crystal & symmetry & system & method & remark & result & observed \\
\hline
Sr$_2$LiIO$_6$ & C2/m, #12 & - & HSE & - & calculated least direct gap 4.69 eV & - \\
Ba3IrC & Immm & (001) surface & r2SCAN+rVV10 & - & surface energy 0.28 J/m² & - \\
B-doped Si (10^18.5 cm⁻³) grown at 900 °C & - & - & r2SCAN & - & log10 of the holes per cm³ 18.50; acceptor level 0.0274 eV; supersaturation -0.326 eV & - \\
KPaO3 & Pm-3m & (210) surface & r2SCAN+rVV10 & - & surface energy 1.32 J/m² & - \\
Ti–BeTe–Ge(110) junction with 3 atomic planes of BeTe & - & - & PBEsol line-up and work functions (HSE06 valence edge cancels) & - & pinning slope S 0.20 & - \\
Ni2ZnSi2 & P-3m1 & - & r²SCAN & - & net magnetic moment 0.00 μB per atom & - \\
GaSb incorporating 40% AlSb and 10^19.5 beryllium atoms per cm³, grown at 650 °C with anion share 0.85 under a hydrogen pressure of 10^−3 bar and subsequently heat-treated at 350 °C & - & - & r2SCAN & - & log10 of the holes per cm³ 19.50; log10 of the compensating charge per cm³ 14.56; log10 of the solubility per cm³ 20.40; supersaturation -0.424 eV & - \\
Sr$_2$H$_3$Br & P-3m1, #164 & - & r²SCAN & - & net magnetic moment 0.00 μB per atom & - \\
In$_2$Pd$_8$Po & P4/mmm, #123 & - & r²SCAN & - & volume 17.4 Å³ per atom & - \\
SrSm2S2F4 & P-4m2 & (001) surface, another cut & r²SCAN & - & surface energy 1.03 J/m² & - \\
Zn$_4$Ag$_4$PdMg(10-110) slab & R-3m, #166 & - & RPBE & - & adsorption energy of H by RPBE 0.14 eV; adsorption energy of CO by RPBE -0.56 eV; adsorption energy of H less that of CO by RPBE 0.70 eV & - \\
HgNbO3 & P-1 & - & r2SCAN+rVV10 & - & volume 14.9 Å³ per atom & - \\
NiNb$_2$Si$_2$ & Cm, #8 & He in an interstitial position & r²SCAN & - & binding energy of one added He atom -2.62 eV; volume that one added He atom takes up 5.0 Å³; change of the cell's net moment with one He atom added 0.00 μB & - \\
YPd & Cmcm & - & LDA & - & calculated band gap 0.00 eV & - \\
CaBe2Ge2-type NdNi2As2 & - & - & GGA-PBEsol & 4f moments left out & net magnetic moment 0.00 μB per atom & - \\
InYSe$_2$ & R-3m, #166 & - & r²SCAN & without LO-TO splitting & highest zone-center phonon frequency 200 cm⁻¹ & - \\
PaO2F & P-3m1 & (0001) surface & GGA-PBE & - & ionization potential 8.39 eV & - \\
CoNdSi$_2$ & Cmcm, #63 & - & r²SCAN & 4f levels left out & calculated band gap 0.00 eV & - \\
10^16.2 cm⁻³ Be-doped GaAs from growth at 900 °C and anion share 0.6 & - & - & r2SCAN & - & acceptor level 0.0202 eV; log10 of the solubility per cm³ 20.77 & - \\
PtKSb & P6$_3$/mmc, #194 & - & GGA-PBE & - & calculated band gap 0.00 eV & - \\
beta-SrBr2 & Fm-3m & - & r²SCAN & - & volume 33.8 Å³ per atom & SrBr2 (P4/n): volume = 32.08 Å³/atom (diffraction) \\
ZnW$_{12}$C$_{11}$ & P-6m2, #187 & - & r²SCAN & - & formation energy -0.14 eV per atom & - \\
V6Au6Al2C3 & P-3m1 & (0001) surface & r²SCAN & - & surface energy 0.84 J/m² & - \\
10^18.8 cm⁻³ As-doped WSe$_2$ from growth at 1025 °C and anion share 0.25 & - & - & r2SCAN & - & log10 of the holes per cm³ 18.37; acceptor level 0.0903 eV; supersaturation -0.474 eV & - \\
Cu$_4$KS$_3$ & P4/mmm, #123 & - & GGA-PBE & - & volume 17.8 Å³ per atom & - \\
Si: the Si(001) surface with 1 C, 1 O and 2 H added, and 1 Si removed, structure 167d2a & - & - & PBEsol & - & energy from the start -3.83 eV & - \\
α-zirconium phosphite & P-3, #147 & - & r²SCAN & - & calculated band gap 5.08 eV & - \\
Ga$_2$ZnGeN$_4$ & I-4, #82 & - & HSE & - & calculated least direct gap 2.87 eV; density 6.10 g/cm³; energy above competing phases 22 meV/atom & Ga2ZnGeN4 (alloy, P63mc): band gap = 3.02 eV \\
Al$_2$SrB$_2$O$_7$ & Cmcm, #63 & - & r²SCAN & - & calculated band gap 5.92 eV & - \\
KPrO2 & R-3m & - & HSE & 4f levels left out & calculated band gap 5.08 eV & - \\
TlRbO$_2$(11-20) slab & P6$_3$/mmc, #194 & atoms: as cut & r2SCAN+rVV10 & - & semilocal ionisation energy 5.08 eV; semilocal electron affinity 3.74 eV & - \\
Y$_2$LiCsO$_4$ & R3m, #160 & - & r²SCAN & - & volume 15.9 Å³ per atom & - \\